DFT results

At the Stillinger-Weber (force field) level, Zn2Hg2S3Se (R3m) (remark: without LO-TO splitting) shows a highest phonon wavenumber at q = 0 (without LO–TO splitting) of 446 cm-1.

According to DFT (PBE), ScAgPBr (R3m) (lattice parameters set to KScPBr values) (remark: without LO-TO splitting) has a highest phonon wavenumber at q = 0 (without LO–TO splitting) of 301 cm-1.

At the SevenNet-0 (machine-learned potential) level, Bi3AlO6 (R3) (remark: without LO-TO splitting) shows a highest phonon wavenumber at q = 0 (without LO–TO splitting) of 595 cm-1.

According to PBEsol+U, cubic perovskite KNiF3 (Pm-3m) (+1.5% biaxial strain in the (001) plane) (remark: not the ground state; without LO-TO splitting) has a highest phonon wavenumber at q = 0 (without LO–TO splitting) of 496 cm-1. As measured, unstrained KNiF3 (cubic perovskite, Pm-3m) has a highest zone-centre phonon of 446 cm⁻¹ (infrared-active stretching mode, infrared spectroscopy).

At the DFT (PBE) level, WVN2 (P63/mmc) (remark: without LO-TO splitting) shows a highest phonon wavenumber at q = 0 (without LO–TO splitting) of 638 cm-1.

At the DFT (PBE) level, Al3SbAs2 (P3m1) (+4.5% shear deformation between [11-20] and [1-100]) (remark: without LO-TO splitting) shows a highest phonon wavenumber at q = 0 (without LO–TO splitting) of 358 cm-1.

According to PET-MAD-S 1.6 (machine-learned potential), MgBa2Cl6 (P-3m1) (remark: without LO-TO splitting) has a highest phonon wavenumber at q = 0 (without LO–TO splitting) of 356 cm-1.

According to SevenNet-l3i5 (machine-learned potential), AlInO3 (Pm-3m) (remark: without LO-TO splitting) has a highest phonon wavenumber at q = 0 (without LO–TO splitting) of 813 cm-1.

At the DFT (PBEsol) level, Sc2YF9 (Cmmm) (remark: without LO-TO splitting) shows a highest phonon wavenumber at q = 0 (without LO–TO splitting) of 615 cm-1.

At the vdW-DF-cx level, ZnSiN2 (P-6m2) (remark: without LO-TO splitting) shows a highest phonon wavenumber at q = 0 (without LO–TO splitting) of 718 cm-1.

According to PET-OMAD-S (machine-learned potential), Al2MgCGe (P3m1) (remark: without LO-TO splitting) has a highest phonon wavenumber at q = 0 (without LO–TO splitting) of 533 cm-1.

At the DFT (PBEsol) level, AlInZn3O6 (R3m) (-1% uniaxial deformation along [0001]) (remark: without LO-TO splitting) shows a highest phonon wavenumber at q = 0 (without LO–TO splitting) of 685 cm-1.

According to SevenNet-0 (machine-learned potential), ZnAuMn6N2 (P4/mmm) (remark: without LO-TO splitting) has a highest phonon wavenumber at q = 0 (without LO–TO splitting) of 544 cm-1.

According to DFT-LDA, a two-dimensional crystal of GeSe (germanium selenide) (uniaxial strain of +1.5% parallel to the shortest primitive vector) (remark: without LO-TO splitting) has a highest phonon wavenumber at q = 0 (without LO–TO splitting) of 239 cm-1.

According to rev-vdW-DF2, HfOs (Pm-3m) (+1% biaxial strain in the (111) plane) (remark: without LO-TO splitting) has a highest phonon wavenumber at q = 0 (without LO–TO splitting) of 158 cm-1.

At the PET-OMAD-S (machine-learned potential) level, rutile germanium dioxide (remark: without LO-TO splitting) shows a highest phonon wavenumber at q = 0 (without LO–TO splitting) of 810 cm-1. When it is measured, the highest zone-centre phonon is 870 cm⁻¹ (rutile, B2g Raman).

At the PET-MAD-S 1.6 (machine-learned potential) level, In2Sc3N5 (I4/mmm) (remark: without LO-TO splitting) shows a highest phonon wavenumber at q = 0 (without LO–TO splitting) of 620 cm-1.

According to DFT (PBE), GaScN2 (P4/mmm) (remark: without LO-TO splitting) has a highest phonon wavenumber at q = 0 (without LO–TO splitting) of 514 cm-1.

According to MACE-MPA-0 (machine-learned potential), SnSrSc2O6 (R3) (remark: without LO-TO splitting) has a highest phonon wavenumber at q = 0 (without LO–TO splitting) of 637 cm-1.

At the vdW-DF-C09 level, 1T-niobium ditelluride (P-3m1) (remark: without LO-TO splitting) shows a highest phonon wavenumber at q = 0 (without LO–TO splitting) of 258 cm-1. Experiment gives NbTe2 (monoclinic distorted 1T, C2/m) a highest zone-centre phonon of 254.1 cm⁻¹ (Raman spectroscopy).

At the DFT-LDA level, Be2MgAs2 (P-3m1) (remark: without LO-TO splitting) shows a highest phonon wavenumber at q = 0 (without LO–TO splitting) of 487 cm-1.

At the PET-OMat-S (machine-learned potential) level, In2GaB2P5 (R3m) (remark: without LO-TO splitting) shows a highest phonon wavenumber at q = 0 (without LO–TO splitting) of 711 cm-1.

According to PET-OMat-S (machine-learned potential), HfSi5N8 (I-4) (remark: without LO-TO splitting) has a highest phonon wavenumber at q = 0 (without LO–TO splitting) of 934 cm-1.

According to DFT-LDA, a two-dimensional crystal of HgI2 (mercuric iodide) (remark: without LO-TO splitting) has a highest phonon wavenumber at q = 0 (without LO–TO splitting) of 142 cm-1.

At the DFT-LDA level, PbHgSe2 (P3m1) (remark: without LO-TO splitting) shows a highest phonon wavenumber at q = 0 (without LO–TO splitting) of 177 cm-1.

According to DFT (PBEsol), ScInN2 (P3m1) (+2% uniaxial deformation along [1-100]) (remark: without LO-TO splitting) has a highest phonon wavenumber at q = 0 (without LO–TO splitting) of 553 cm-1.

According to PET-OMat-S (machine-learned potential), PtTi2ZrSi4 (Pm) (remark: without LO-TO splitting) has a highest phonon wavenumber at q = 0 (without LO–TO splitting) of 428 cm-1.

According to PET-MAD-S 1.6 (machine-learned potential), tetragonal barium titanate (remark: without LO-TO splitting) has a highest phonon wavenumber at q = 0 (without LO–TO splitting) of 526 cm-1. Measurements on it find a highest zone-centre phonon of 515 cm⁻¹ (single crystal, Raman).

According to SevenNet-l3i5 (machine-learned potential), Pb2ZrTiO6 (PZT 50/50) (P4/mmm) (remark: without LO-TO splitting) has a highest phonon wavenumber at q = 0 (without LO–TO splitting) of 720 cm-1.

At the PBE+D3(BJ) level, GaInSSe (R3m) ((0001) biaxial strain, ε = -0.8%) (remark: without LO-TO splitting) shows a highest phonon wavenumber at q = 0 (without LO–TO splitting) of 297 cm-1.

At the DFT (PBE) level, Mg4Sn3SiN8 (P3m1) (remark: without LO-TO splitting) shows a highest phonon wavenumber at q = 0 (without LO–TO splitting) of 910 cm-1.

At the SevenNet-0 (machine-learned potential) level, LaCsCl4 (R-3m) (at 3 GPa) (remark: without LO-TO splitting) shows a highest phonon wavenumber at q = 0 (without LO–TO splitting) of 238 cm-1.